Compound	Symmetry	Case	Method	Remark	Result	experiment
Zn3SeTe2	Cc	(010)-oriented surface, 18.8 Å slab	r2SCAN	-	conduction band minimum below the vacuum level 3.56 eV	-
alpha-VIr	Cmmm	-	BLYP	-	electronic density of states near the Fermi level (within about 0.4 eV) 0.744 states/eV per atom	-
WCr3Al2C2	P3m1	(11-20)-oriented surface, 7.2 Å slab	r2SCAN	doubtful	electron work function 4.11 eV	-
FrPbBi	Imm2	(100)-oriented surface, 10.3 Å slab	PBEsol	-	calculated energy band gap 0.23 eV	-
BaHfN2	P4/nmm	nitrogen-site germanium (6-fold site), 1/16 substitution	HSE06	doubtful: a hybrid seldom loses a moment, so this one has probably kept a false state from its start	calculated max. energy gap near E_F 0.988 eV; calculated energy of the lowest unoccupied state relative to the highest occupied state 0.000 eV; net μ_spin per cell 0.000 μB; maximum local spin moment 0.000 μB	undoped BaHfN2 (P4/nmm): band gap = 2.17 eV (polycrystal, optical absorption edge)
SrLaPt2As2	P-3m1	-	r2SCAN	-	formation energy -1.34 eV atom⁻¹	-
Bi5S7	C2/m	neutral Bi vacancy (site 1 of 3), 36-atom cell	r2SCAN+rVV10	-	electronic density of states near the Fermi level (within about 0.4 eV) 0.007 states/eV per atom	-
K2SiF2Br2Cl2	Fmmm	-	PBEsol	-	relative permittivity ε_r (electronic contribution, averaged over directions) 2.668; static refractive index n(0) averaged over directions 1.633	-